DFT results

| Crystal | Symmetry | System | Method | Calculated energy band gap [eV] | measured |
|---|---|---|---|---|---|
| ordered Mg0.25Cd0.25Zn0.5Se | P3m1, No. 156 | in the MgCdZn2S4 lattice | HSE06@PBE | 2.20 | - |
| HfSn2GeO8 | Pmmm, No. 47 | -1.6% isotropic strain within the (100) plane | DFT (LDA) | 1.31 | - |
| MgZnO2 | Pmc21 | -2% uniaxial strain along [100] | PBE0@PBE | 4.61 | MgZnO2 (alloy, P63mc): band gap 4.5 eV (film) |
| Co2PI | P-6m2, No. 187 | - | DFT (r2SCAN) | 0.00 | - |
| double perovskite LiLa2RuO6 | - | -2.25% isotropic strain within the (010) plane | HSE06@PBE | 2.13 | - |
| SnBi2Se2S | Imm2, No. 44 | +0.5% [010] uniaxial strain | DFT (PBE) | 0.00 | - |
| Fe2InO4 | R-3m, No. 166 | -1.5% isotropic strain within the (0001) plane | DFT (PBEsol) | 0.00 | - |
| Co3Pd | Imm2, No. 44 | spin polarization neglected | LDA (VWN) | 0.00 | - |
| Ge2SbGaTe5 | P3m1, No. 156 | +3% (0001) biaxial strain, out-of-plane dimension fixed | rev-vdW-DF2 | 0.00 | - |
| SnO2 | P6222, No. 180 | - | DFT (PBEsol) | 1.91 | SnO2 (phase not stated): band gap 3.5 eV (before swift heavy ion irradiation) |
| Ga2AlAs3 | Cm | Cm order with 44% unlike pairs | HSE06@PBE | 1.24 | - |
| InSc3O6 | Cm, No. 8 | - | DFT (LDA) | 3.28 | - |